[revTPSS] beta-manganous sulfide in No. 216: spin moment of Mn = 3.93 μB [measured: ordered moment 5 μB (β, for Mn, 4.7 K)]
[optB86b-vdW] scacchite (MnCl2) in R-3m: spin moment of Mn = 4.33 μB
[PBE0] rutile manganous fluoride: spin moment of Mn = 4.27 μB [measured: ordered moment 5 μB (rutile, for Mn)]
[DFT (LDA)] D8₈ Mn5Si3: spin moment of Mn = 0.00 μB [measured: ordered moment 2.3 μB (for Mn, the largest of the sites' moments)]
[B3LYP] C14 Mn2Sc: spin moment of Mn = 3.91 μB
[optB86b-vdW] B4Mn3 in No. 71: spin moment of Mn = 1.64 μB [measured: ordered moment 2.92 μB (orthorhombic, for Mn, 4.2 K, Mn I site)]
[DFT (PBE)] Cu2Sb-type dimanganese antimonide: spin moment of Mn = 3.36 μB [measured: ordered moment 2.13 μB (Cu2Sb type, for Mn, Mn I site)]
[optB86b-vdW] α-manganese(II) molybdate: spin moment of Mn = 3.91 μB